Calculated properties

YNiGa in P-62m by r2SCAN => K0 102 GPa
SrCa2Ge2O7 in I4/mmm by r2SCAN => K0 168 GPa
Eu2AlSiO6 in P4/mmm by r2SCAN => K0 221 GPa
monoclinic RbTl3PbS3 in #11 by r2SCAN+rVV10 => K0 22 GPa
monoclinic FeTaO4 (iron(III) tantalate) in #13 by r2SCAN => K0 208 GPa
trigonal Mg3Nb6O11 in #164 by r2SCAN => K0 197 GPa
rhombohedral Lu2PbTe in #166, nonmagnetic calculation by r2SCAN => K0 57 GPa
L10 MnPd by r2SCAN => K0 143 GPa
Sr2LaCu6 in P6/mmm by r2SCAN => K0 57 GPa
pyrite-type lead(IV) oxide by PBE => K0 131 GPa; vs observed: PbO2 (P42/mnm): bulk modulus = 170 GPa
hexagonal CePtIn in #189 by PBE => K0 95 GPa
monoclinic WO2 in P21/c by r2SCAN => K0 301 GPa
tetragonal CuIn5Se8 in #111 by r2SCAN+rVV10 => K0 37 GPa
BeAlMoO4 in Pnma by r2SCAN+U => K0 218 GPa
MnBe3 in Cmmm by PBE => K0 148 GPa
orthorhombic Li2FeN2 in #72 by r2SCAN => K0 84 GPa
W2Re4BeB2 in Pbcn by r2SCAN => K0 363 GPa
Sr2SnS4 in Ama2 by r2SCAN+rVV10 => K0 38 GPa
tetragonal KAuS2 in #127 by r2SCAN => K0 29 GPa
HoMo2Ru4Ge2 in P4/mmm by PBE => K0 178 GPa
cubic Cr6CSb2N in #225 by PBE => K0 151 GPa
tetragonal SrHI (strontium hydride iodide) in #129 by r2SCAN => K0 16 GPa
hexagonal KZnSb in #194 by r2SCAN+rVV10 => K0 30 GPa
monoclinic MgGeO2(OH)2 in #14 by r2SCAN+rVV10 => K0 175 GPa
rhombohedral LaMoN3 in #161 by r2SCAN => K0 151 GPa
tetragonal CrNbO4 (chromium niobate) in #109 by r2SCAN => K0 224 GPa; vs observed: CrNbO4 (alloy, P42/mnm): bulk modulus = 180 GPa
tetragonal CsNaSe in #129 by r2SCAN+rVV10 => K0 22 GPa
ThSe2 in Pnma by r2SCAN+rVV10 => K0 88 GPa
RbNaSb2O6 in P-31m by r2SCAN+rVV10 => K0 57 GPa
hexagonal Mg2Rh2Zn3Pb in #194, nonmagnetic calculation by r2SCAN => K0 78 GPa
orthorhombic MgB2C2 in #60 by PBE => K0 156 GPa
tetragonal Cr5Ge3 in #140 by r2SCAN => K0 82 GPa